Computed values

AM05 predicts that ordered Ge0.5Si2.5N4 (space group Pm) (-0.75% biaxial strain in the (001) plane) has a theoretical band gap of 4.0 eV. PBE predicts that Mo2Ni3Ag3 intermetallic (space group Pm) (+4.5% shear strain between [010] and [100]) has a theoretical band gap of 0.0 eV. Measurements on Ga0.8In0.2N (alloy, P63mc) find a band gap of 2.66 eV (film, 45 nm, band-edge photoluminescence peak). HSEsol predicts that ordered Ga0.8In0.2N (space group R-3m) (+1% biaxial strain in the (0001) plane) has a theoretical band gap of 1.5 eV. HSE06 gives the barium tin lead oxide Ba2SnPbO6 (space group I4/m) a theoretical band gap of 1.3 eV. r2SCAN predicts that CdHgSe2 (space group Pmn21) (remark: doubtful: the gap is so narrow that the bands may be crossed or inverted) has a theoretical band gap of 0.1 eV. PBE0@PBE gives Si2COS (space group Cc) (-1.6% uniaxial strain along [010]) a theoretical band gap of 4.5 eV. SCAN gives ordered Ge0.5Si0.5O2 (space group Cmmm) a theoretical band gap of 3.8 eV. r2SCAN+rVV10 gives ordered SrZr0.5Ti0.5O3 (space group I4/m) a theoretical band gap of 3.1 eV. As measured, unstrained NaInO2 (R-3m) has a band gap of 3.9 eV (powder). PBE predicts that the sodium indium oxide NaInO2 (space group C2/m) (on the lattice of NaFeO2) has a theoretical band gap of 2.5 eV. PBEsol gives In3NSb2 (space group P3m1) (on the lattice of In3NAs2) a theoretical band gap of 0.0 eV. r2SCAN+D3(BJ) predicts that TiPt3SSe7 (space group Pm) (+1.6% uniaxial strain along [010]) has a theoretical band gap of 0.0 eV. LDA predicts that NaInB2C2 (space group P-3m1) (at 1.5 GPa) has a theoretical band gap of 0.0 eV. LAK predicts that TiIr3O8 (space group C2/m) (at 5 GPa) has a theoretical band gap of 0.0 eV. GLLB-SC gives a 2D sheet of W3S4Se2 a theoretical band gap of 2.3 eV. HSE06@PBE predicts that Ge3Si3N8 (space group R3) (+1% uniaxial strain along [0001]) has a theoretical band gap of 4.2 eV. LDA gives ordered Zr0.25Ti0.75N (space group Imma) a theoretical band gap of 0.0 eV.